Compound  Symmetry  System  Method  Theoretical band gap [eV]  expt.
GaPt₂Mg₄Ge  P6̄m2  -  HSE  0.00  -
Mg₄SiGe₃N₈  P1  -  r²SCAN  3.74  -
NiAs-type MgSe  -  +1% biaxial strain in the (0001) plane  WC  2.29  unstrained MgSe (zinc blende, F-43m): band gap 4.05 eV (300 K)
ZrSi2O6  P-31m  -  HSE  5.54  -
Tl₃Ca₃SeS₂Cl₃  Cm  +2% uniaxial strain along [100]  DD-r2SCANH  3.97  -
ScCsS₂  P3̄m1  -  OFR2  1.82  -
RhTa₃  Fm3̄m  -  HSE  0.00  RhTa3 (A15, Pm-3n): band gap 0 eV (a metal, no gap)
Bi₃Pb₆IBr₂  C2/m  -  TASK  0.32  -
MoW₃SO₇  Pm  -  HSE06+D3(BJ)  1.22  -
Ga₂Ti₂La  I4/mmm  -  GGA-PBEsol  0.00  -
PbGe  P6₃mc  on the lattice of SnGe  HSE  0.00  -
NaTe  P1̄  -  HSE  1.35  -
Co₂GaSc  I4/mmm  -  r²SCAN  0.00  -
Zr₂Ti  I4/mmm  on the lattice of HfZr2  HSE  0.00  -
fluorite-type Ga₂Pt  -  +2% uniaxial strain along [001]  GGA-PBEsol  0.00  unstrained Ga2Pt (CaF2 type, Fm-3m): band gap 0 eV (a metal, no gap)
GaSb₂BP₄  Pm  -  MGGAC  1.43  -
MnZr₃O  Pm3̄m  -3% uniaxial strain along [110]  PBEsol+DMFT  0.00  -
LiO  C2/m  -  HISS  6.08  LiO (P63/mmc): optical gap 3.0 eV (powder, 295 K, UV/Vis diffuse reflectance)
AlPd₂Ta  P4/mmm  -1% biaxial strain in the (001) plane  MS2  0.00  -
Al₂Ca₂O₅  Ima2  -  HSE  5.30  -
B₂PSb  R3m  +4.5% biaxial strain in the (0001) plane, other dimensions held  HSEsol  1.14  -
Ti3MoSi2  Fmm2  +2% uniaxial strain along [010]  LDA (VWN)  0.00  -
Sr2V2O7  C2/m  -  HSE  4.90  Sr2V2O7 (P-1): band gap 2.97 eV (powder, UV-visible absorption edge)
CuCa₂Si  Fm3̄m  on the lattice of Ca2AgSi  r²SCAN  0.00  -